PET-OMat-S+D3(BJ) (machine-learned potential) gives vacancy-ordered double perovskite Rb2SnBr6 (space group No. 225) (-0.5% biaxial strain in the (110) plane) a volume of 34 Å³/atom. GGA-PBE gives TaNb3Sb4 (space group No. 25) a volume of 21 Å³/atom. GGA-PBEsol gives ZrVMo2Si4 (space group No. 25) an energy of formation of -0.3 eV/atom. rev-vdW-DF2 predicts that CaCuP (space group No. 194) (-1.5% uniaxial strain along [0001]) has a density of states within about 0.2 eV of the Fermi level of 0.142 states/eV per atom. GGA-PBEsol gives Au2GaBSi2 (space group No. 187) (on the lattice of Cu2GaBSi2) a mean distance to the nearest neighbour of 2.352 Å and a mean distance from the Au site to its 13 nearest neighbours of 2.750 Å. optB88-vdW gives Fe3Ni3Se8 (space group No. 12) (-4.5% biaxial strain in the (001) plane, other dimensions held) a calculated band gap of 0.0 eV. GGA-PBEsol predicts that MnSe (space group No. 166) (+0.75% biaxial strain in the (0001) plane) has a volume of 19 Å³/atom. Experimentally, unstrained MnSe (P63mc) has a volume of 24.70 Å³/atom (diffraction). GGA-PBE predicts that Ca2Au2Pb (space group P4/mbm) (+1% uniaxial strain along [110]) (remark: doubtful) has an energy relative to the unstrained cell of 0.630 meV/atom.